DFT results

SrBi2ZrO6 in R-3 by MACE-MPA-0 (machine-learned potential) => lowest ω_opt(Γ) (< 0 if imaginary) 68.20 cm^-1
orthorhombic Ca2Au in Cmce, +1% uniaxial strain along [100] by rev-vdW-DF2 (remark: without LO-TO splitting) => highest-frequency Γ mode without LO–TO splitting 181 cm^-1
trigonal RbCu3TeSe in P3m1 by WC => lowest ω_opt(Γ) (< 0 if imaginary) -52.54 cm^-1
Sc2HfN2 in R-3m by DFT-r2SCAN => heat of formation -1.68 eV per atom
trigonal Hf2TaSe4Te2 in P3m1, -0.5% uniaxial strain along [1-100] by DFT (LDA) => computed E_gap 0.00 eV
tetragonal CuGa2AsS2 in I-4m2 by PET-MAD-S 1.6 (machine-learned potential) => lowest ω_opt(Γ) (< 0 if imaginary) 72.61 cm^-1, direction-averaged lattice contribution to the thermal conductivity at 300 K 8.112 W/m-K, lattice thermal conductivity perpendicular to the c axis at 300 K 9.003 W/m-K, phonon thermal conductivity along the c-axis at 300 K 6.332 W/m-K, direction-averaged lattice contribution to the thermal conductivity at 300 K with every element isotopically pure 8.165 W/m-K
rhombohedral Al5P2AsSb2 in R3m, -1% biaxial strain in the (0001) plane by PET-OMat-S (machine-learned potential) => strain energy 1.986 meV atom⁻¹, mean in-plane stress σ∥ (positive = tensile) -1.302 GPa
hexagonal BaAu in P6_3/mmc by PET-OMAD-S (machine-learned potential) => polycrystalline shear modulus in the Voigt-Reuss-Hill approximation 15.27 GPa, Hill-averaged Young's modulus 40.58 GPa, single-crystal elastic constant C11 52.86 GPa, single-crystal elastic constant C12 30.12 GPa, single-crystal elastic constant C13 26.09 GPa, single-crystal elastic constant C33 91.62 GPa
ilmenite-type cadmium metastannate, -1.5% uniaxial strain along [11-20] by DFT (LDA) => atomic volume 12.7 Å³/atom
K4LiI5 in R-3m by DFT-r2SCAN (remark: without LO-TO splitting) => highest-frequency Γ mode without LO–TO splitting 217 cm^-1
monoclinic Pt2Si2S5O in Cm by r2SCAN+rVV10 => average electron effective mass 0.51 m₀
tetragonal BeInAlSe4 in I-4 by DFT-PBEsol => computed E_gap 1.53 eV
hexagonal YHBr2 in P6_3/mmc, +2.4% biaxial strain in the (0001) plane by r2SCAN+D3(BJ) => lowest ω_opt(Γ) (< 0 if imaginary) 18.90 cm^-1
CsCl-type LuPd in Pm-3m by DFT (LDA) => atomic volume 18.8 Å³/atom; vs measured: volume = 19.91 Å³/atom (diffraction)
hexagonal dinickel germanide in P6_3/mmc, +1% biaxial strain in the (0001) plane by DFT-r2SCAN => lattice constant a 4.020 Å, unit-cell parameter c 4.998 Å, volumetric mass density 9.023 g/cm3, average nearest-neighbor distance 2.380 Å, shortest center-to-vertex distance in the Ge coordination polyhedron 2.321 Å, longest Ge–neighbour distance in the first coordination sphere 2.636 Å; vs measured: unstrained Ni2Ge (NiAs type, P63/mmc): a = 3.96 Å
trigonal TiMn2O6 in P-31m by DFT-r2SCAN (remark: not the ground state; without LO-TO splitting) => highest-frequency Γ mode without LO–TO splitting 765 cm^-1